formula	symmetry	system	experimental value	theory	cell volume per atom [Å³/atom]
W3MoS8	Pmm2	-2.4% biaxial strain in the (010) plane	-	GFN1-xTB (tight binding)	16.5
VTiO3	R3c	5 GPa	-	DFT-PBEsol	9.6
AgMo	P-6m2	-	-	PW91	16.6
Sr3AsSb	Pm-3m	0.5 GPa	-	DFT-PBEsol	37.6
cubic ZrBaO3	Pm-3m	+1.5% (001) biaxial strain	unstrained ZrBaO3 (Pm-3m): volume = 14.73 Å³/atom (diffraction)	AM05	15.0
NaAgLi2H8N4	C2	+3.6% uniaxial strain along [001]	-	DFT-PBEsol	9.7
Al2CdSe2Te2	C2	+1.5% (001) biaxial strain	-	SevenNet-0 (machine-learned potential)	30.3
ordered MgGe0.5Si0.5N2	Pc	-	-	SevenNet-0 (machine-learned potential)	11.4
BiInCu4	P-6m2	12 GPa	-	DFT-r2SCAN	15.0
TaNbC2	R-3m	-	-	DFT-PBEsol	11.0
defect chalcopyrite Ga2CdTe4	-	+1.5% [001] uniaxial strain	unstrained Ga2CdTe4 (I-4): volume = 31.32 Å³/atom (diffraction)	SevenNet-0 (machine-learned potential)	33.6
Hf2Zr3VN6	C2	+3% uniaxial strain along [010]	-	DFT-PBEsol	11.3
HfBaN2	R3m	+2.4% (0001) biaxial strain	-	PET-MAD-S 1.6+D3(BJ) (machine-learned potential)	20.1
SiC	P-6m2	-	SiC (R3m): volume = 10.36 Å³/atom (diffraction)	non-SCC DFTB (tight binding)	11.6
Rb2WI6	Fm-3m	-	-	DFT-r2SCAN	40.9
SnSi7C8	Cm	at 3 GPa	-	DFT-r2SCAN	10.8